DFT results

orthorhombic Lu-Mn-Ru compound LuMnRu (No. 74) by r2SCAN -> density 10.65 g/cm³, energy above competing phases -33 meV/atom, cohesive energy 4.98 eV/atom, states at Fermi level 0.66 per eV per atom
claudetite II (arsenic trioxide) (No. 14) by r2SCAN+U -> volume 16.3 Å³ per atom [measured: volume 16.25 Å³/atom (100 K, diffraction)]